Calculated properties

formula  symmetry  case  theory  remark  result  experiment
C15 TiCo2  Fd-3m  Cu-on-Co substitution (CuCo), 1 out of 16  SOGGA  -  density of states within about 0.4 eV of the Fermi energy 1.372 states/eV per atom  -
rhombohedral ScRh3Si7  R-3c  In-on-Si substitution (InSi) (9-fold site), 1 out of 28  rev-vdW-DF2  doubtful: it includes the strain energy of another functional's geometry  ΔE_sub 0.95 eV  -
Ir21Al2Cd  Immm  -  DFT (PBEsol)  -  density of states within about 0.4 eV of the Fermi energy 0.834 states/eV per atom; mixing enthalpy with respect to Fm-3m Ir7Cd and Fm-3m Ir7Al -12.41 meV atom⁻¹  -
tetragonal ZrNbGa(100) surface  P4/nmm  d_slab = 9.6 Å  optB88-vdW  -  density of states within about 0.2 eV of the Fermi energy 0.965 states/eV per atom  -
cubic Pt6CuSb  Fm-3m  Bi-on-Sb substitution (BiSb), 1 out of 4  PET-MAD-S 1.6 (machine-learned potential)  -  ΔE_sub 0.74 eV  -
hexagonal K6MnTe4  P63mc  neutral Mn on the Te site (MnTe) (7-fold site), periodic cell with 44 atoms  SCAN0  -  largest atomic spin magnetic moment 4.547 μ_B  -
Ba3V2O8  R-3m  Rh substituting for V, 1 in 4  r2SCAN+rVV10  doubtful: it includes the strain energy of another functional's geometry  ΔE_sub 9.12 eV  -
tetragonal Y4InSe3  I4/mmm  P-on-Se substitution (PSe) (site 2 of 2), 1 out of 15  r2SCAN meta-GGA  -  length of lattice vector a 5.890 Å; unit-cell parameter c 11.79 Å; mean distance between the dopant and its 6 nearest neighbours 2.838 Å; relative change in mean atomic volume -0.172 %  -
Hf3Zr3CN3  Cm  Bi substituting for Hf (next to 3 N), 1 in 9  HSE06 hybrid DFT  -  density of states within about 0.4 eV of the Fermi energy 0.290 states/eV per atom  -
TlCdSbBr6  P312  (11-20) surface, 14.3 Å film  HSE06 hybrid DFT  -  calculated Eg (direct) 3.751 eV  -
monoclinic Li2MoOF5  Cm  neutral Mo on the Li site (MoLi), periodic cell with 27 atoms  r2SCAN+rVV10  -  total spin magnetic moment of the cell 8 μ_B  -
tetragonal LaAg3Al  I4mm  Ge-on-Al substitution (GeAl), 1 out of 5  BEEF-vdW  doubtful: it includes the strain energy of another functional's geometry  ΔE_sub -0.24 eV  -
orthorhombic CoNi(010) surface  Pnma  d_slab = 7.9 Å  HSE06 hybrid DFT  -  magnetic moment per atom 1.43 Bohr magnetons per atom  -
orthorhombic Ta3NbRu6  Amm2  -  DFT (PBEsol)  -  density of states within about 0.4 eV of the Fermi energy 0.708 states/eV per atom; mixing enthalpy with respect to I4/mmm Ta2Ru3 and I4/mmm Nb2Ru3 -0.158 meV atom⁻¹  -
La2GeS5  Pbam  neutral S interstitial, 32-atom cell  HSE06 hybrid DFT  -  calculated largest spacing between adjacent energy levels near the Fermi level 0.627 eV; calculated E_LUMO − E_HOMO 0.627 eV  -
rhombohedral Li7TaO6  R3  -  HSE06 hybrid DFT  -  calculated largest spacing between adjacent energy levels near the Fermi level 6.085 eV; calculated E_LUMO − E_HOMO 6.085 eV  -
orthorhombic Mg3ZrAu2(110) surface  Pmc21  d_slab = 8.1 Å  HSE06 hybrid DFT  -  calculated VBM–CBM gap 0.00 eV  -
tetragonal SrCr2As2  I4/mmm  -  HSE06 hybrid DFT  not the ground state  density of states within about 0.4 eV of the Fermi energy 0.346 states/eV per atom; spin polarization near the Fermi level -20.30 %; largest atomic spin magnetic moment 2.976 μ_B  ordered moment = 1.9 μB (polycrystal, for Cr, 12 K, neutron powder diffraction)
tetragonal MoCo3Al2  P4/mmm  -  DFT (PBEsol)  -  formation energy per atom -0.41 eV per atom  -
SrY2Te4  Cmcm  (110) surface, 8.3 Å film  DFT (PBEsol)  -  surface energy per unit area 0.49 J/m^2  -
In3Ga3P2As4  P3m1  neutral P-on-Ga antisite (site 3 of 3), 48-atom cell  DFT (PBEsol)  -  calculated E_LUMO − E_HOMO 0.000 eV  -
tetragonal HfSnO4  I-4m2  neutral O vacancy defect (VO) (next to 1 Hf and 2 Sn), 30-atom cell, μi = μi(pure element)  BEEF-vdW  -  formation enthalpy 4.20 eV  -
NbMoCoAl9  P312  Ga substituting for Al (site 3 of 4), 1 in 27  mBEEF  doubtful: it includes the strain energy of another functional's geometry  ΔE_sub 0.28 eV  -
GeTe  -  two-dimensional (2D) nanosheet  SOGGA  doubtful  conduction band minimum below the vacuum level 3.58 eV  -